DFT results

rhombohedral Sb2Se3 in R-3m, nanosheet, 3 monolayers by HSE06 => ionization energy 5.22 eV [expt.: Sb2Se3 (orthorhombic, Pbnm setting, Pnma): ionisation energy 5.13 eV ((100) face, XPS valence band edge and secondary electron cut-off)]
tetragonal AlInN4Sc2 in I4/mmm by PBEsol => a-axis length 4.436 Å, c-axis lattice parameter 8.874 Å, density ρ 5.473 g/cc, average nearest-neighbor distance ⟨d_NN⟩ 2.144 Å, In–neighbour distance averaged over the 6 closest atoms 2.284 Å
rhombohedral AsLi2O12SbSr6 in R-3 by PBEsol => volume 13.5 A^3/atom
monoclinic Re2S2Sb in P21/m by PBE => formation enthalpy -0.12 eV/atom
chalcopyrite CuGaSe2 in I-42d, neutral Cu vacancy, 32-atom cell, from the pure elements by MACE-MPA-0 (machine-learned potential) => E_form 0.20 eV
tetragonal Ge3Sn in P-4m2 by rev-vdW-DF2 => N(E) within ~0.4 eV of E_F 0.071 states/eV per atom
monoclinic Ge2HfN8Si3 in C2, V_Ge^×, vs. pure elements, 28 atoms/cell by LDA (remark: doubtful: it includes the strain energy of another functional's geometry) => E_form 5.50 eV
monoclinic GeS2Se2Sn in Pm by PBE+D3(BJ) => B_0 38 GPa